C6HBr2N3O6 (C2): calculated and measured properties

Volume: expt.: 14.61 Å³/atom (296 K, diffraction) | calculated: r2SCAN+D4 13.98 Å³/atom; HSE06+D3 14.47 Å³/atom; SevenNet-l3i5+D3(BJ) (machine-learned potential) 14.39 Å³/atom; PET-MAD-S 1.6+D3(BJ) (machine-learned potential) 13.99 Å³/atom; rVV10 13.81 Å³/atom; HSE06+D3(BJ) 14.33 Å³/atom; r2SCAN+D3(BJ) 13.94 Å³/atom; PBEsol+D3 13.42 Å³/atom; r2SCAN+rVV10 13.63 Å³/atom